First-principles data

## magnetite (Fe3O4) [Fd-3m], +1% uniaxial strain along [110]
HSE06 results
calculated bandgap energy: 0.00 eV

## yttrium cobalt germanide YCoGe [P63/mmc], same cell size and shape as UCoGe
PBEsol results
calculated bandgap energy: 0.00 eV
experiment: unstrained YCoGe (Pnma): band gap 0 eV (a metal, no gap)

## K2MgCl2I2 [I4/mmm], at a pressure of 1.5 GPa
HSE06 results
calculated bandgap energy: 4.88 eV

## silver gallium sulfide AgGaS2 [R-3m], [11-20]–[1-100] shear strain: +0.75%
evGW0@r2SCAN results
calculated bandgap energy: 1.85 eV
experiment: unstrained AgGaS2 (I-42d): band gap 2.67 eV

## KAl6 [Pm-3m]
HSE06 results
calculated bandgap energy: 0.00 eV

## Li2HgGeS3Se [P1], P1 order with 67% unlike pairs
PBEsol results
calculated bandgap energy: 1.89 eV

## Pd-Au-In compound PdAu2In6 [C2/m], C2/m ordering
EV93 results
calculated bandgap energy: 0.00 eV

## SbPTe3 [C2/m]
rev-vdW-DF2 results
remark: doubtful: so small a gap may close between the k-points
calculated bandgap energy: 0.03 eV

## sodium scandium sulfide NaScS2 [R-3m]
QSGW results
calculated bandgap energy: 3.83 eV

## Mg6MnAs2 [P-62m], +0.75% uniaxial strain along [0001]
HSE06 results
calculated bandgap energy: 0.00 eV

## AgCu [P4/mmm], -1% uniaxial strain along [100]
LAK results
calculated bandgap energy: 0.00 eV

## HgZn4S4Te [Imm2]
HSE06 results
calculated bandgap energy: 0.97 eV

## NaHCl2 [Pnnm]
evGW0@r2SCAN results
calculated bandgap energy: 8.94 eV

## Sc2SnS4 [Cmcm]
MS-B86bl results
calculated bandgap energy: 0.76 eV

## Cr-In-Al compound CrInAl2 [I4/mmm]
vdW-DF-cx results
calculated bandgap energy: 0.00 eV

## Pd-Cu-Ag compound Pd4Cu3Ag2 [Immm]
r2SCAN results
calculated bandgap energy: 0.00 eV

## B1 YS
SOGGA11 results
calculated bandgap energy: 0.00 eV
experiment: band gap 0 eV (a metal, no gap)

## Pd-Au-Ag compound PdAu4Ag3 [I4/mmm]
HSE06 results
calculated bandgap energy: 0.00 eV

## PdNiAu6 [I4/mmm], +2% biaxial strain in the (001) plane
AM05 results
calculated bandgap energy: 0.00 eV

## tin silicide Sn3Si [Imm2], at a pressure of 1 GPa
LDA results
calculated bandgap energy: 0.00 eV

## Ti-Ta-Sn compound Ti2TaSn [P42/mmc], biaxially strained by +2% in the (001) plane
r2SCAN+SOC results
calculated bandgap energy: 0.00 eV

## magnesium scandium oxide Mg2Sc6O [Fm-3m], at a pressure of 3 GPa
LDA results
calculated bandgap energy: 0.00 eV

## Pd-Au-Sn compound PdAuSn6 [R-3], same cell size and shape as NiAuSn6
r2SCAN-L results
calculated bandgap energy: 0.00 eV

## Mg2YAsO6 [R3], R3 atomic arrangement with 46% mixed pairs
DD-RSH-CAM results
calculated bandgap energy: 7.28 eV

## Nb-Pt-Ag compound Nb2PtAg3 [Pmm2]
HSE06 results
calculated bandgap energy: 0.00 eV

## Co-Ni-Sn compound Co3Ni3Sn2 [R3m]
PBEsol results
calculated bandgap energy: 0.00 eV

## cesium gold selenide CsAuSe2 [P4/mbm], at a pressure of 1 GPa
GW (G₀W₀@r2SCAN) results
calculated bandgap energy: 2.17 eV

## barium nickel palladium phosphide BaNiPdP4 [I-4m2], -1.5% [100] uniaxial strain
r2SCAN results
calculated bandgap energy: 0.00 eV

## lithium actinium osmium selenide LiAc2OsSe6 [Fm-3m]
HSE06 results
calculated bandgap energy: 0.00 eV

## Cu2CdSnS2Se2 [Fmm2]
evGW0@r2SCAN results
calculated bandgap energy: 0.44 eV

## delta-K3AlF6, input symmetry Immm
DSH results
calculated bandgap energy: 12.89 eV

## Mn-Ir-Zn compound MnIrZn4 [C2/m], +1.5% [100] uniaxial strain
HSE06 results
calculated bandgap energy: 0.00 eV